1. WMo2S4Te2 (Cm): rVV10 unit-cell parameter a 13.40 Å, length of lattice vector b 3.339 Å, lattice constant c 10.28 Å, volumetric mass density 6.603 g/cc, mean nearest-neighbour (NN) spacing 2.502 Å, lattice parameter β (conventional cell) 123.9 degrees
2. MgAuIn (F-43m): r²SCAN unit-cell parameter a 6.454 Å, volumetric mass density 8.306 g/cc, mean nearest-neighbour (NN) spacing 2.794 Å
3. orthorhombic copper germanate (Pmma), uniaxial [010] strain of -1%: r2SCAN+D3(BJ) (remark: not the ground state) unit-cell parameter a 8.281 Å, length of lattice vector b 2.908 Å, lattice constant c 4.859 Å, volumetric mass density 5.228 g/cc, mean nearest-neighbour (NN) spacing 1.785 Å, shortest O–neighbor distance in the first coordination shell 1.743 Å [lab value: CuGeO3 (orthorhombic uniform (undistorted) phase, Pmma): a = 4.81, b = 8.47, c = 2.941 Å (300 K, Pbmm setting, diffraction, on the paper's own axes); unstrained CuGeO3 (Pmma): density 5.1 g/cm³ (300 K)]
4. BaAgP (P63/mmc): r²SCAN unit-cell parameter a 4.497 Å, lattice constant c 8.948 Å, volumetric mass density 5.851 g/cc, mean nearest-neighbour (NN) spacing 2.873 Å [lab value: a = 4.496 Å (X-ray diffraction)]
5. YBiO2S (P3m1): HSE unit-cell parameter a 3.858 Å, lattice constant c 6.710 Å, volumetric mass density 6.948 g/cc, mean nearest-neighbour (NN) spacing 2.405 Å
6. orthorhombic VIr: r²SCAN unit-cell parameter a 5.744 Å, length of lattice vector b 6.728 Å, lattice constant c 2.810 Å, volumetric mass density 14.87 g/cc, mean nearest-neighbour (NN) spacing 2.484 Å, shortest Ir–neighbor distance in the first coordination shell 2.639 Å [lab value: a = 5.791, b = 6.756, c = 2.796 Å (diffraction, on the paper's own axes)]
7. Ti6N (P-31m), under biaxial strain of +0.5% in the (0001) plane: r²SCAN unit-cell parameter a 5.141 Å, lattice constant c 4.739 Å, volumetric mass density 4.612 g/cc, mean nearest-neighbour (NN) spacing 2.077 Å, shortest Ti–neighbor distance in the first coordination shell 2.077 Å, maximum first-shell Ti–neighbour separation r_max 2.077 Å
8. LaThN2I (P21/m), under 3 GPa pressure: HSE unit-cell parameter a 7.296 Å, length of lattice vector b 4.237 Å, lattice constant c 8.253 Å, volumetric mass density 7.127 g/cc, mean nearest-neighbour (NN) spacing 2.517 Å, shortest La–neighbor distance in the first coordination shell 2.369 Å
9. Ga3Al2Bi3Sb2 (C2), under biaxial strain of +2.4% in the (001) plane: r²SCAN unit-cell parameter a 14.35 Å, length of lattice vector b 6.426 Å, lattice constant c 10.02 Å, volumetric mass density 5.919 g/cc, mean nearest-neighbour (NN) spacing 2.715 Å, shortest Ga–neighbor distance in the first coordination shell 2.688 Å
10. TiMoGe2Si2 (Amm2): r²SCAN unit-cell parameter a 4.618 Å, length of lattice vector b 4.646 Å, lattice constant c 8.131 Å, volumetric mass density 6.572 g/cc, mean nearest-neighbour (NN) spacing 2.663 Å, shortest Si–neighbor distance in the first coordination shell 2.655 Å
11. Cs3AuI2 (I4/mmm): HSE unit-cell parameter a 5.466 Å, lattice constant c 23.10 Å, volumetric mass density 4.088 g/cc, mean nearest-neighbour (NN) spacing 3.814 Å
12. AgZn2BO4 (I-42m): r²SCAN unit-cell parameter a 4.756 Å, lattice constant c 7.341 Å, volumetric mass density 6.269 g/cc, mean nearest-neighbour (NN) spacing 1.719 Å
13. α-aluminum: r²SCAN unit-cell parameter a 3.994 Å, volumetric mass density 2.812 g/cc, mean nearest-neighbour (NN) spacing 2.824 Å, shortest Al–neighbor distance in the first coordination shell 2.824 Å, maximum first-shell Al–neighbour separation r_max 2.824 Å [lab value: a = 4.05 Å, density 2.7 g/cm³ (cast)]
14. LiZrRhSn (F-43m): r²SCAN unit-cell parameter a 6.442 Å, volumetric mass density 7.945 g/cc, mean nearest-neighbour (NN) spacing 2.789 Å
15. ordered In0.5Al0.5N (P3m1), uniaxial [1-100] strain of +0.8%: r²SCAN unit-cell parameter a 3.327 Å, lattice constant c 5.448 Å, volumetric mass density 5.430 g/cc, mean nearest-neighbour (NN) spacing 1.952 Å, shortest Al–neighbor distance in the first coordination shell 1.860 Å, maximum first-shell Al–neighbour separation r_max 1.997 Å
16. Nb2Ru (P4/mmm): GGA-PBEsol unit-cell parameter a 3.185 Å, lattice constant c 9.538 Å, volumetric mass density 9.845 g/cc, mean nearest-neighbour (NN) spacing 2.745 Å, mean Nb–neighbor distance (8 nearest neighbors) 2.760 Å
17. ordered PbSe0.25Te0.75 (P4/mmm): r²SCAN unit-cell parameter a 4.563 Å, lattice constant c 12.91 Å, volumetric mass density 7.971 g/cc, mean nearest-neighbour (NN) spacing 3.181 Å
18. HfZrTiS6 (P3m1): rVV10 unit-cell parameter a 3.614 Å, lattice constant c 17.37 Å, volumetric mass density 4.309 g/cc, mean nearest-neighbour (NN) spacing 2.538 Å, shortest Ti–neighbor distance in the first coordination shell 2.485 Å, maximum first-shell Ti–neighbour separation r_max 2.485 Å
19. Hf2S (dihafnium sulfide) (P63/mmc), under biaxial strain of +1.5% in the (0001) plane: r²SCAN unit-cell parameter a 3.433 Å, lattice constant c 11.63 Å, volumetric mass density 10.89 g/cc, mean nearest-neighbour (NN) spacing 2.636 Å, shortest S–neighbor distance in the first coordination shell 2.636 Å, maximum first-shell S–neighbour separation r_max 2.636 Å [lab value: unstrained Hf2S (P63/mmc): density 11 g/cm³ (x-ray); unstrained Hf2S (hexagonal, P63/mmc): a = 3.374, c = 11.788 Å]
20. BaSr3S4 (P4/mmm), at 2 GPa: HSE unit-cell parameter a 4.292 Å, lattice constant c 12.11 Å, volumetric mass density 3.934 g/cc, mean nearest-neighbour (NN) spacing 2.979 Å, average distance from the Sr site to its 6 nearest neighbors 3.023 Å
21. SnO2 (I-4): GGA-PBEsol unit-cell parameter a 10.01 Å, lattice constant c 5.712 Å, volumetric mass density 3.496 g/cc, mean nearest-neighbour (NN) spacing 1.948 Å, mean Sn–neighbor distance (4 nearest neighbors) 1.950 Å [lab value: SnO2 (tetragonal, P42/mnm): density 7 g/cm³]
22. 2H-zinc(II) sulfide: HSE unit-cell parameter a 3.834 Å, lattice constant c 6.278 Å, volumetric mass density 4.049 g/cc, mean nearest-neighbour (NN) spacing 2.349 Å, shortest S–neighbor distance in the first coordination shell 2.349 Å, maximum first-shell S–neighbour separation r_max 2.353 Å [lab value: a = 3.82, c = 6.26 Å (hexagonal), density 4.09 g/cm³ (wurtzite 2H, X-ray density)]
23. In2Al2P3As (Fmm2): r²SCAN unit-cell parameter a 8.089 Å, length of lattice vector b 8.116 Å, lattice constant c 11.49 Å, volumetric mass density 3.977 g/cc, mean nearest-neighbour (NN) spacing 2.437 Å, mean In–neighbor distance (4 nearest neighbors) 2.559 Å
24. cyclohexaselenium (selenium), under 4 GPa pressure: HSE06+D3 unit-cell parameter a 10.87 Å, lattice constant c 4.101 Å, volumetric mass density 5.628 g/cc, mean nearest-neighbour (NN) spacing 2.349 Å, shortest Se–neighbor distance in the first coordination shell 2.349 Å, maximum first-shell Se–neighbour separation r_max 2.349 Å [lab value: Se (rhombohedral Se6, R-3) at ambient pressure: density 4.71 g/cm³; Se (rhombohedral, R-3) at ambient pressure: a = 11.4 Å (X-ray diffraction)]